Calculated properties

MoSeS (P-3m1)
functional: r2SCAN+rVV10
formation enthalpy: -0.86 eV atom⁻¹

Ag3BiSe4 (C2/m), (201)-oriented surface
functional: r2SCAN+rVV10
specific surface energy: 0.58 J/m2

La2S3 (Pnma), (100) surface
functional: r2SCAN+rVV10
specific surface energy: 0.66 J/m2

Pd4AlSi (Pmc21), (010)-oriented surface, slab: large
functional: r²SCAN
ΔE_H* (r2SCAN): -0.22 eV
ΔE_S* (r2SCAN): -1.161 eV
E_ads(H) − E_ads(S) (r2SCAN): 0.94 eV

Al4SbAs3 (P-43m)
functional: r2SCAN+rVV10
bulk modulus K: 71 GPa

orthorhombic MgGeN2 (Pna21)
functional: a search for surface states (r2SCAN+rVV10)
remark: may differ on a face or cut of like energy
computed in-gap extent of unoccupied surface states below the bulk CBM: 0.33 eV
computed extension of filled surface states into the gap from the valence band edge: 0.26 eV
computed energy range of the band gap covered by surface states: 0.59 eV

c-BN
functional: r2SCAN+rVV10
formation enthalpy: -1.39 eV atom⁻¹
lab value: formation enthalpy -266.8 kJ/mol (cubic (c-BN), 298 K, fluorine combustion calorimetry)

Mg16SiC7 (Fm-3m)
functional: r2SCANh
volume per atom: 14.2 Å³ per atom

tetragonal zircon BiVO4, (100)-oriented surface
functional: r²SCAN
ionization energy: 7.67 eV

Ba7VW8O32 (P1)
functional: B3LYP
volume per atom: 17.1 Å³ per atom

Sr2Cr3As2O2 (I4/mmm)
functional: r2SCAN+rVV10
shear modulus of elasticity: 59 GPa
elastic modulus: 142 GPa

ScRh4In3 (I4/mmm)
functional: DFT-LDA
volume per atom: 15.7 Å³ per atom

Rh2ZnSi (Fm-3m), (331) surface
functional: r²SCAN
specific surface energy: 1.59 J/m2

NbNi2Se3 (P21/m)
functional: r2SCAN+rVV10
formation enthalpy: -0.63 eV atom⁻¹

NaAlTe2 (I-42d)
functional: r2SCAN+rVV10
ρ: 3.84 g/cm3
E_hull (compound itself excluded from the hull): 8 meV/atom
energy of cohesion: 3.27 eV atom⁻¹

ThRu2SiC (Cmcm), no spin
functional: r²SCAN
volume per atom: 15.8 Å³ per atom

CdAlBiTe (R3m)
functional: r²SCAN
ion-clamped dielectric constant (r²SCAN): 11.78

LuPt (Pnma), (100)-oriented surface
functional: r²SCAN
WF: 2.69 eV

Na2Mg5(PO4)4 (P-1)
functional: r²SCAN
ρ: 3.01 g/cm3
E_hull (compound itself excluded from the hull): -1 meV/atom
energy of cohesion: 5.36 eV atom⁻¹

Ca16TiSn15O48 (P-1)
functional: r2SCANh
computed band gap Eg: 4.32 eV

TaReSi (Pnma)
functional: r2SCAN+rVV10
bulk modulus K: 257 GPa

Ba3LaIr2O9 (P63/mmc), V_{O}⁰
functional: r²SCAN
M_tot(with vacancy) − M_tot(pristine): -0.12 μ_B

Sc8Te (I4/mmm)
functional: r2SCAN+rVV10
formation enthalpy: -0.18 eV atom⁻¹

MgCd2Te3 (Cc), Be_{i}
functional: the study of a defect (r2SCAN+rVV10, against HSE06's band edges)
ΔHf of the defect at EF = E_VBM + Eg/2 in its most favorable growth limit: 1.87 eV
midgap interstitial formation energy E_form relative to the elemental phase: 1.87 eV

4Hb-TaS2 (P63/mmc)
functional: r²SCAN
volume per atom: 20.3 Å³ per atom
lab value: TaS2 (Fmm2): volume 35.06 Å³/atom (diffraction)

Ca2Rh3Al5 (Ibam), (011)-oriented surface
functional: r²SCAN
specific surface energy: 1.25 J/m2

LaZrTa3O11 (C2)
functional: r2SCAN+rVV10
ρ: 7.42 g/cm3
E_hull (compound itself excluded from the hull): 10 meV/atom
energy of cohesion: 7.59 eV atom⁻¹

chalcopyrite BeSnP2
functional: the study of doping limits (r2SCAN, against HSE06's band edges)
EC − EF at the n-type doping limit: -0.02 eV
VBM-referenced Fermi energy at the hole-doping limit: -0.07 eV

calciotantite (CaTa4O11), Mn_{Ta}
functional: r2SCAN, against HSE06's band edges
donor ionisation energy (EC − ED): 4.14 eV
EA − EV: 1.12 eV
depth ΔE of the deepest defect level from the closer of Ec and Ev: 1.96 eV

MnPt2Se6 (P-31m)
functional: r2SCAN+rVV10
remark: the magnetic order is undecided
magnetic moment per atom: 0.34 Bohr magnetons per atom

Li2NiOF2 (P4/nmm)
functional: HSE
computed band gap Eg: 4.73 eV

Cu2SnTeSe2 (Imm2)
functional: r²SCAN
ρ: 5.88 g/cm3
E_hull (compound itself excluded from the hull): 26 meV/atom
DOS at EF: 0.01 per eV per atom